PBE gives LiAlO2 [P41212] a volume of 10.7 Å³/atom. Measurements on it find a volume of 10.43 Å³/atom (345 K, diffraction).
PBE predicts that orthorhombic WGeSi [Cmcm] has a volume of 14.6 Å³/atom.
PBE predicts that monoclinic NiCr2Te4 [C2/m] has a volume of 22.6 Å³/atom.
PBE gives orthorhombic Ti2GeO6 [C222] a volume of 19.2 Å³/atom.
WC predicts that orthorhombic ScZr3Si4 [Imm2] has a volume of 17.4 Å³/atom.
PBE predicts that monoclinic AgAuCu3Al5 [Cm] has a volume of 15.5 Å³/atom.
PBEsol gives rhombohedral AuGaSeTe [R3m] a volume of 27.3 Å³/atom.
GFN1-xTB (tight binding) predicts that orthorhombic HfZr3S8 [C222] has a volume of 24.2 Å³/atom.
PBEsol predicts that orthorhombic YScInN3 [Imm2] has a volume of 12.8 Å³/atom.
PBE gives CdTe a volume of 36.2 Å³/atom. In the lab, it shows a volume of 34.01 Å³/atom (diffraction).
optB88-vdW predicts that monoclinic In8SbPAs6 [Cm] has a volume of 30.4 Å³/atom.
PBEsol gives monoclinic WGeSn [C2/m] a volume of 17.1 Å³/atom.
LDA gives orthorhombic Hg4SeTeS2 [Pmm2] a volume of 27.7 Å³/atom.
PET-MAD-S 1.6 (machine-learned potential) gives tetragonal LaScGe [I4/mmm] a volume of 25.8 Å³/atom.
MACE-MPA-0 (machine-learned potential) predicts that orthorhombic YCd4SbS3O [Pmmm] has a volume of 23.8 Å³/atom.
PBEsol predicts that hexagonal RuIr [P-6m2] has a volume of 13.7 Å³/atom.